First-principles data

With HSE03, we obtain for a 2D sheet of GeSSe (remark: doubtful) an ionization energy of 6.06 eV.

Calculations on the neutral v$_{Ga}$ defect (site 3 of 4) in indium gallium phosphide InGa$_{4}$P$_{5}$ in Cm, monoclinic (30-atom simulation cell, with respect to the elemental phases) with MACE-MPA-0 (machine-learned potential) yield a defect formation energy of 3.03 eV.

With SevenNet-0 (machine-learned potential), we obtain for AsO$_{8}$PV$_{2}$ in Amm2, orthorhombic a shear modulus (Hill average) of 41.05 GPa, a Young's modulus (Hill average) of 106.2 GPa, a highest zone-centre vibration of the computed cell of 965.4 cm⁻¹ and an energy of mixing from PVO4 and AsVO4 in the Cmcm structure of 7.166 meV/atom.

Calculations on the B$_{Si}$ defect in alpha-cristobalite silica in P4$_{1}$2$_{1}$2, tetragonal (1 out of 8) with PBE yield a net spin moment of the cell of 1 μB and a largest spin moment on one atom of 0.139 μB.

With r²SCAN, we obtain for Ga substituting for Ge (next to 6 Ge, 2 Ti and 4 W) in WTiGe2 in Pmm2 (12.5% Ga) a lattice constant a of 3.109 Å, a lattice constant b of 4.116 Å, a lattice constant c of 4.890 Å, a mean distance from the doped site to its 12 nearest neighbours of 2.817 Å and a change in volume per atom of -0.115 %.

Calculations on AsBeK$_{4}$P in R3m, rhombohedral with LDA yield a mean electron mass of 0.26 m_e.

Calculations on PdSe2 in Pa-3 with PBE yield a volume of 20.5 Å³/atom. As measured, PdSe2 (Pbca) has a volume of 21.20 Å³/atom (diffraction).

Calculations on the neutral Hf$_{i}$ defect in AsHfI in P3m1, trigonal (-1% biaxial strain in the (0001) plane of the ordered structure, 27-atom supercell) with WC (remark: doubtful) yield a net spin moment of the cell of 0.003 μB.

With PW91, we obtain for a (10$\bar{1}$0) slab of 4H-silicon carbide (10.7 Å thick hydrogen-passivated film) an ionization energy of 5.04 eV.

Calculations on Mn substituting for Nb in NbMoRu2 in P4/mmm (1 in 8) with PBE yield a density of states within about 0.4 eV of the Fermi level of 0.989 states/eV per atom.

Calculations on a (001) slab of reidite (zirconium silicate) (slab thickness = 5.3 Å) with SevenNet-0 (machine-learned potential) yield a surface energy of 0.79 J/m2.

Calculations on a (010) slab of Au-Cu-Sn compound AuCuSn$_{2}$ in Imm2, orthorhombic (slab thickness = 5.2 Å) with PBEsol yield a surface energy of 1.12 J/m2.

Calculations on the (001) surface of pyrite-type SnO2 in Pa-3 (5.2 Å film) with PBEsol yield an ionization energy of 7.40 eV. Experiment gives SnO2 (rutile, P42/mnm) an ionisation energy of 8.5 eV.

With PBEsol, we obtain for a 2D sheet of HfS$_{2}$SeTeZr an energy of formation of -1.32 eV/atom.

Calculations on P substituting for S (next to 3 Mo) in TiMoS4 in P-6m2 (1 in 16) with LDA (remark: doubtful: it includes the strain energy of another functional's geometry) yield a substitution energy of 1.78 eV.

With PBEsol, we obtain for a (11$\bar{2}$0) slab of Cd$_{2}$SeTe in R3m, rhombohedral (slab thickness = 8.9 Å) a surface energy of 0.27 J/m2.